DFT results

Within PBEsol, harmonic, CrB-type ZrPd is found to have a lowest zone-centre optic phonon wavenumber calculated with PBEsol (negative when imaginary) of 106 cm^-1, a GGA-PBEsol frequency of the top Gamma-point phonon excluding the LO shift of 185 cm^-1, a PBEsol frequency of the softest cell-doubling mode (negative values denote imaginary modes) of -31 cm^-1, a GGA-PBEsol frequency of the leading phonon instability (negative, 0 if absent) of -31 cm^-1 and an ω_max (PBEsol phonons) of 207 cm^-1.
Ca3 Fe2 O12 Si1 Zr2 [I4_1/acd] was studied in r2SCAN+U, with HSE06's ε∞, where its highest Γ-point phonon frequency including LO–TO splitting equals 950 cm^-1.
Cu2 Hg1 S3 Sn1 Te1 [Cm] was studied in DFT-HSE06, where its computed bandgap equals 0.63 eV.
lithium palladium oxide (Li2PdO3) [C2/m] was studied in DFT-r2SCAN, where its lattice thermal conductivity along the a axis at 300 K from the Boltzmann transport equation with r2SCAN equals 7.50 W m-1 K-1, its BTE-calculated b-direction phonon thermal conductivity κph at 300 K in r2SCAN equals 6.58 W m-1 K-1, its phonon thermal conductivity along the c axis at 300 K from r2SCAN Boltzmann transport calculations equals 4.67 W m-1 K-1, its phonon mean free path at 50% cumulative lattice thermal conductivity at 300 K (BTE, r2SCAN) equals 20.8 nm, its κL (avg., isotopically pure, 300 K, r2SCAN-BTE) equals 6.15 W m-1 K-1 and its four-phonon (4ph) share of scattering among the phonons responsible for heat transport at 300 K from the Peierls–Boltzmann equation in r2SCAN equals 14.0 %.
calcium magnesium oxide (CaMg5O6) [C2/m] (temperature: 300) was studied in DFT-r2SCAN, where its phonon thermal conductivity along the c axis at 300 K from r2SCAN Boltzmann transport calculations equals 15.29 W m-1 K-1.
Within the bands' velocities (r2SCAN, with PBEsol's spin-orbit correction), scandium hafnium nitride (Sc2HfN2) [Immm] is found to have a Drude plasma frequency from r2SCAN, SOC-corrected where applicable of 4.13 eV.
When ZrN (Fm-3m) is measured, the volume is 11.99 Å³/atom (diffraction). Within vdW-DF-cx, rock-salt ZrN [Fm-3m] is found to have a mean atomic volume of 11.9 Å^3/atom.
Within HSE06 with spin-orbit coupling, Ge2 In2 O7 [Fd-3m] is found to have an n-side electron DOS mass of 0.25 m_0 and a computed minimum direct gap minus fundamental gap of 0.01 eV.